Simulation summary

HSE06@PBE predicts that Nowotny–Juza LiZnP (-2.25% uniaxial strain along [111], other dimensions held) has a computed E_g^dir of 2.627 eV.
PBEsol predicts that antiperovskite Ca₃NBi has a computed E_g^dir of 0.308 eV.
HSE06 gives trigonal SiGe in No. 164 (+1% biaxial strain in the (0001) plane) a computed E_g^dir of 0.550 eV.
PBE0@PBE gives cubic BAs a computed E_g^dir of 4.731 eV. In the lab, it shows a smallest direct gap of 4.12 eV (zinc blende, 300 K, spectroscopic ellipsometry).